## cubic Cu4OS (P-43m, cubic), ε = +2% along [111], all other strain components zero
PET-OMAD-S+D3(BJ) (machine-learned potential) results
strain energy per atom: 1.727 meV atom⁻¹
uniaxial stress σ (positive in tension): 1.613 GPa

## tetragonal KCdSb (P4/nmm, tetragonal)
AM05 results
remark: without LO-TO splitting
ω_max(Γ): 142 1/cm

## tetragonal LaBiGa2O6 (P4/mmm, tetragonal)
SevenNet-0 (machine-learned potential) results
C44: 85.45 GPa
Poisson's ratio (Voigt–Reuss–Hill average): 0.299
speed of sound (longitudinal, polycrystalline): 5.900 km/s
transverse wave speed c_T in a polycrystalline solid: 3.161 km/s
Debye temperature from elastic wave velocities: 459.6 K

## Zn2STe (P-4m2), -3% biaxial strain in the (001) plane, other dimensions held
PBEsol+D3(BJ) results
calculated minimum vertical band gap: 0.791 eV

## Hg2Ga2SSe3, sheet, on the lattice of In2Ga2SSe3
PBE results
remark: doubtful
work function φ: 5.98 eV

## cubic Li4CoF7 (F-43m, cubic), biaxial ε_∥ = +1.5%, (001) plane
PBE results
remark: doubtful: the cells may differ in a second way, such as a distortion that only some of them made, so their differences needn't come from the stated change
average nearest-neighbor distance: 1.848 Å
minimum first-shell distance around Li: 1.789 Å
longest Li–X distance (X = first-shell neighbor): 1.949 Å
lattice strain perpendicular to the (001) planes: -2.276 %

## tetragonal ordered MgTe0.5S0.5 (P-4m2, tetragonal)
PBE results
remark: doubtful
reciprocal of the direction-averaged inverse hole effective mass: 0.602 mₑ

## cubic ZnNi2O4 (Fd-3m, cubic)
PBEsol results
magnetic moment per atom: 0.29 Bohr magnetons per atom

## BaSrTi2O6 (I4mm), +4.5% uniaxial strain along [100]
rigid-ion Morse (force field) results
remark: doubtful
strain energy per atom: 17.32 meV atom⁻¹
uniaxial stress σ (positive in tension): 9.594 GPa

## trigonal GaInAsSb (P3m1, trigonal), biaxial ε_∥ = +0.75%, (0001) plane
PBEsol+D3(BJ) results
calculated band gap: 0.00 eV

## monoclinic Bi3SbTe6 (Pm, monoclinic), biaxial ε_∥ = +1.5%, (001) plane
PBE+D3(BJ) results
atomic volume: 33.6 Å³ per atom

## Hf2Zr5CN6 (Cm), +2.4% biaxial strain in the (001) plane, other dimensions held
PBEsol results
density of states N(E) averaged over approximately E_F ± 0.4 eV: 0.308 states/eV per atom
strain energy per atom: 24.98 meV atom⁻¹
average in-plane stress (σ_xx + σ_yy)/2 (tensile > 0): 13.57 GPa

## SrBiO2I (Cmcm)
PBEsol results
lattice constant a: 5.859 Å
length of lattice vector b: 13.40 Å
c lattice constant: 5.743 Å
crystallographic density D_x: 6.712 g/cm^3
average nearest-neighbor distance: 2.530 Å
minimum first-shell distance around I: 3.510 Å
experimental value: a = 5.872, b = 13.534, c = 5.736 Å (diffraction, on the paper's own axes)

## monoclinic BaLa2ZrO6 (P2_1/c, monoclinic), -3% uniaxial deformation along [010]
PBE results
calculated band gap: 2.47 eV

## GaAlO3 (R3c), at 2.5 GPa
MACE-MPA-0 (machine-learned potential) results
atomic volume: 9.2 Å³ per atom

## tantalum disulfide (TaS2), 2D form
WC results
remark: without LO-TO splitting
ω_max(Γ): 391 1/cm

## FeCoNi2 (Pmm2), +1% uniaxial strain along [001]
LDA results
atomic volume: 10.2 Å³ per atom

## monoclinic ZrGe3Si2N8 (C2, monoclinic), biaxial ε_∥ = +3%, (001) plane
HSE06@PBE results
calculated minimum vertical band gap: 3.067 eV

## tetragonal RhNi2Cu2 (I4/mmm, tetragonal), cell parameters taken from CoNi2Cu2
PBEsol results
average nearest-neighbor distance: 2.420 Å
mean Rh-site bond distance (CN = 12): 2.544 Å

## La2LuAl3O9 (Cmmm), at 1.5 GPa
r2SCAN results
longest Al–X distance (X = first-shell neighbor): 1.890 Å
relative volume variation: -0.683 %

## 2H graphite (carbon), biaxial ε_∥ = +3%, (0001) plane
LDA results
atomic volume: 9.1 Å³ per atom
experimental value: unstrained C (P63/mmc): volume = 8.82 Å³/atom (diffraction)

## cubic NbRu2Al (Fm-3m, cubic)
BLYP results
formation energy: -0.66 eV per atom

## tetragonal GeSb2S4 (I-4m2, tetragonal)
rSCAN results
atomic volume: 23.0 Å³ per atom

## TiCoCu2 (P4mm), at 3 GPa
PBEsol results
N(E_F): 0.462 states/eV per atom